First-principles data

| formula | symmetry | experiment | theory | E_form [eV atom⁻¹] |
|---|---|---|---|---|
| HfRh | Pm3̄m | formation enthalpy -191.6 kJ/mol (experimental value quoted from Topor and Kleppa) | r2SCAN0 | -1.08 |
| CaB₆ | Pm3̄m | formation enthalpy -28.6 kcal/mol (298 K) | revTPSS | -0.41 |
| Li2In2GeSe6 | Cc | - | PBE+D3 | -0.68 |
| apatite Ca₅(PO₄)₃F | - | formation enthalpy -13744 kJ/mol for Ca10(PO4)6F2, or -3.3916 eV/atom (fluoroapatite, single crystal, 298 K) | rVV10 | -3.15 |
| RbAuCl₄ | C2/c | formation enthalpy -614 kJ/mol, or -1.06 eV/atom (isoperibol solution calorimetry) | BLYP | -1.01 |
| brucite (Mg(OH)₂) | - | formation enthalpy -924.5 kJ/mol, or -1.9164 eV/atom (brucite, 298 K, calorimetry) | r2SCAN meta-GGA | -1.87 |
| ilmenite (FeTiO₃) | - | formation enthalpy -1233.3 kJ/mol (ilmenite, 298 K) | DFT (PBEsol) | -2.26 |
| Mn₅Si₃O₁₂ | Ia3̄d | - | r2SCAN meta-GGA | -2.43 |
| roaldite (Fe₄N) | - | formation enthalpy -10.9 kJ/mol (298 K) | PBE+D3 | -0.05 |
| cristobalite-type BPO₄ | I4̄ | - | HSE06 hybrid DFT | -2.42 |
| beta-Ga₂Se₃ | - | Ga2Se3 (cubic, F-43m): formation enthalpy -408.8 kJ/mol (298 K) | vdW-DF3-opt2 | -0.56 |
| Ca₁₂Al₁₄O₃₃ | I4̄ | Ca12Al14O33 (I-43d): formation enthalpy -19374 kJ/mol (298 K) | revPBE+D3 | -2.98 |